DFT results

GGA-PBE run on monoclinic Ta3VO8 in P2/m, no. 10 finished: electronic density of states near the Fermi level (within about 0.4 eV) = 0.432 states/eV per atom, near-EF spin polarization = 34.31 %, maximum site-projected spin moment = 2.022 Bohr magnetons
PBE+U run on NaYCr3O8 in P3m1 finished: maximum site-projected spin moment = 2.270 Bohr magnetons
PET-OMat-S (machine-learned potential) run on monoclinic RhCo7 in C2/m, no. 12 finished: volume = 11.4 Å³/atom
PBE0@PBE run on tetragonal LiZnPS4 in I-4, no. 82, (001) plane strained biaxially by -4.5% finished: calculated bandgap energy = 4.58 eV; vs observed: unstrained LiZnPS4 (I-4): band gap = 3.38 eV (powder, optical gap)
GGA-PBEsol run on rhombohedral ZrNbC2 in R-3m, no. 166 finished: volumetric mass density = 7.326 g cm⁻³, mean nearest-neighbour distance = 2.259 Å, a = 3.214 Å, lattice constant c = 15.82 Å, mean distance between the zirconium site and the 6 closest atoms = 2.313 Å
r²SCAN run on tetragonal TaMo2 in I4/mmm, no. 139 finished: formation energy per atom = -0.18 eV/atom
GGA-PBE run on tetragonal GeZrSi2O8 in I-4, no. 82 finished: volume = 9.8 Å³/atom
GGA-PBEsol run on orthorhombic ZrVSiGe in Pmm2, no. 25 finished: electronic density of states near the Fermi level (within about 0.2 eV) = 0.847 states/eV per atom, Fermi velocity averaged over the Fermi surface = 3.081 10⁵ m/s
r²SCAN run on L12 Ni3Mn finished: electronic density of states near the Fermi level (within about 0.2 eV) = 0.491 states/eV per atom, near-EF spin polarization = -31.43 %, maximum site-projected spin moment = 3.628 Bohr magnetons; vs observed: ordered moment = 3.18 μB (for Mn, ordered alloy, average Mn moment)
LDA run on rhombohedral BaBeTe2 in R-3m, no. 166 finished: effective mass of electrons = 0.38 m_e
r²SCAN run on orthorhombic Pb2ZrTiO6 in Pmm2, no. 25, (001) plane strained biaxially by -0.5% finished: volume = 13.8 Å³/atom
vdW-DF2 run on gamma-InSe in R3m, no. 160, at 3 GPa finished: volume = 30.9 Å³/atom
r²SCAN run on tetragonal Mg2CdZnO4 in P4/mmm, no. 123 finished: a = 4.403 Å, lattice constant c = 4.404 Å, volumetric mass density = 5.648 g cm⁻³, mean nearest-neighbour distance = 2.201 Å
GGA-PBEsol run on Au in Fm-3m finished: volume = 17.0 Å³/atom; vs observed: volume = 16.96 Å³/atom (diffraction)
vdW-DF-cx run on Y2Ge2Te5 in P-3m1 (remark: doubtful: it includes the strain energy of another functional's geometry) finished: formation energy per atom = -0.83 eV/atom
B3LYP run on rhombohedral Ga2Al2AsSb3 in R3m, no. 160 finished: calculated smallest direct gap = 1.309 eV